DFT results

| Crystal | Space group | System | Method | Remark | Result | experiment |
|---|---|---|---|---|---|---|
| tetragonal Ga1 Hf1 Mg2 | P4/mmm, tetragonal | - | HSEsol | - | D(E) averaged from about 0.2 eV below to about 0.2 eV above EF 0.316 states/eV per atom; ⟨vF⟩ 6.720 10⁵ m/s | - |
| monoclinic Ag1 Cu1 | P2_1/m, monoclinic | - | GGA-PBEsol | - | lowest zone-center optical phonon frequency (negative if imaginary) 76.00 cm-1 | - |
| monoclinic Cu4 Ge2 S1 Se4 Te1 | Cm, monoclinic | -3% (010) biaxial strain | PET-OMat-S (machine-learned potential) | - | total energy per atom referenced to zero strain 12.93 meV per atom; average in-plane normal stress (+ tensile, − compressive) -3.039 GPa | - |
| Mg2Ge2P3As | Pm | -3% uniaxial strain along [001], other dimensions held | r2SCAN0 | - | total energy per atom referenced to zero strain 7.834 meV per atom; applied uniaxial stress (σ > 0 for tension) -3.797 GPa | - |
| rhombohedral LaAlO3 | R-3c | +2.4% shear strain between [1-100] and [11-20] | GGA-PBEsol | - | electron effective mass 0.63 mₑ | - |
| NaIrS2 | P-3m1 | - | GGA-PBEsol | - | average volume per atom 17.8 Å³ per atom | - |
| tetragonal Be1 Bi1 Na1 | P4/nmm, tetragonal | - | HSE06 hybrid DFT | - | average volume per atom 22.8 Å³ per atom | - |
| trigonal Ca1 O3 Zn2 | P3m1, trigonal | - | GW (G0W0@PBE) | - | calculated Eg 2.33 eV | - |
| monoclinic Hf1 Si3 Ti2 | C2/c, monoclinic | - | r2SCAN meta-GGA | - | density 6.387 g/cm³; mean distance to the closest neighbouring atom 2.485 angstrom; lattice parameter a 8.113 angstrom; lattice constant b 9.516 angstrom; lattice constant c 5.115 angstrom; lattice angle β of the conventional cell 109.2 deg | - |
| K2CuTlF6 | Fm-3m | - | PBEsol+DMFT | - | calculated Eg 0.00 eV | - |
| IrNi5 | P-62m | at 4 GPa | r2SCAN meta-GGA | - | magnetic moment 0.76 μ_B/atom | - |
| orthorhombic Pb4 S1 Se4 Sr1 | Immm, orthorhombic | - | HSE06 hybrid DFT | - | calculated Eg 1.39 eV | - |
| cubic Co4 Lu1 Nb1 | F-43m, cubic | - | MACE-MPA-0 (machine-learned potential) | - | Voigt–Reuss–Hill shear modulus 41.19 GPa; VRH-averaged elastic modulus E 112.3 GPa; C11 177.8 GPa; C12 116.0 GPa; C44 49.96 GPa; VRH Poisson's ratio 0.363 | - |
| rhombohedral Sn4 Ti6 Zr1 | R-3m, rhombohedral | +2% (0001) biaxial strain | HSE06 hybrid DFT | - | D(E) averaged from about 0.4 eV below to about 0.4 eV above EF 0.686 states/eV per atom | - |
| monoclinic C2 Pd5 Pt1 | C2, monoclinic | - | HSE03 | - | D(E) averaged from about 0.2 eV below to about 0.2 eV above EF 0.324 states/eV per atom | - |
| orthorhombic Mo1 Nb6 Pd1 | Cmmm, orthorhombic | - | r2SCAN-L | - | D(E) averaged from about 0.2 eV below to about 0.2 eV above EF 0.794 states/eV per atom | - |
| cubic Co1 Hf1 Ir1 Zr1 | F-43m, cubic | - | r2SCAN meta-GGA | not the ground state | B0 177 GPa | - |
| trigonal Co2 Mo1 Ti3 | P-3m1, trigonal | - | GGA-PBEsol | - | heat of formation -0.35 eV per atom | - |
| monoclinic Ag1 In1 Sn1 | C2/m, monoclinic | - | DFT-LDA | doubtful: it includes the strain energy of another functional's geometry | heat of formation 0.04 eV per atom | - |
| orthorhombic Ge1 Ni3 Pd2 Si3 | Amm2, orthorhombic | - | HSE06 hybrid DFT | doubtful | D(E) averaged from about 0.2 eV below to about 0.2 eV above EF 0.221 states/eV per atom | - |
| trigonal Ce1 Mg1 Ni2 P2 | P-3m1, trigonal | - | HSE06 hybrid DFT | - | calculated Eg 0.00 eV | - |
| TaNbCo4 | P-3m1 | P-3m1 order with 38% unlike pairs | MACE-MPA-0 (machine-learned potential) | - | average volume per atom 12.8 Å³ per atom | - |
| tetragonal Au1 In3 Ti4 | P4/mmm, tetragonal | - | HISS+SOC | - | D(E) averaged from about 0.2 eV below to about 0.2 eV above EF 0.597 states/eV per atom | - |
| cubic Hf6 Mo1 Si1 | Pm-3, cubic | - | MS-PBEl | - | heat of formation -0.03 eV per atom | - |
| tetragonal Al1 Ga4 P5 | I-4m2, tetragonal | under an applied pressure of 4.5 GPa | TASK | - | optical transition energy (median) 5.825 eV | - |
| rhombohedral Cu1 Ga2 Sc4 Zn1 | R-3m, rhombohedral | - | LDA (VWN) | - | D(E) averaged from about 0.2 eV below to about 0.2 eV above EF 0.809 states/eV per atom | - |
| orthorhombic Br2 Li5 N1 | Immm, orthorhombic | -1.5% (001) biaxial strain | HSE06 hybrid DFT | - | lattice parameter a 3.825 angstrom; lattice constant b 5.928 angstrom; lattice constant c 11.83 angstrom; density 2.582 g/cm³; mean distance to the closest neighbouring atom 2.086 angstrom; min. Li–1NN distance 1.904 angstrom | Br2 Li5 N1 (Immm): a = 6.024, b = 11.796, c = 3.907 Å (powder X-ray diffraction, on the paper's own axes) |
| monoclinic C3 N6 Sc1 Y1 | Cm, monoclinic | - | TASK | - | strong-absorption onset (α = 10 μm⁻¹) 4.065 eV; spectral reflectance at 589 nm 13.98 %; real refractive index (589 nm) 2.194; extinction coefficient k at 589 nm 0.000; real refractive index (193 nm) 1.998; extinction coefficient k at 193 nm 1.091 | - |
| ZrFeCo4 | F-43m | -2.4% biaxial strain in the (001) plane | GGA-PBEsol | - | magnetic moment 1.22 μ_B/atom | - |
| orthorhombic As4 Mg1 Sn2 Zn1 | Aem2, orthorhombic | - | MS-PBEl | doubtful: it includes the strain energy of another functional's geometry | heat of formation -0.22 eV per atom | - |
| rhombohedral Ru4 Ta3 Zn1 | R-3m, rhombohedral | - | DFT-LDA | - | calculated Eg 0.00 eV | - |
| Mg6SiGe3 | Cm | - | SevenNet-l3i5 (machine-learned potential) | - | Voigt–Reuss–Hill shear modulus 13.00 GPa; VRH-averaged elastic modulus E 36.05 GPa; max. Γ phonon freq. (computed cell) 261.8 cm-1; energy relative to the Amm2 ordering 0.399 meV per atom; VRH Poisson's ratio 0.386; longitudinal wave speed cL in a polycrystal 4.634 km/s | - |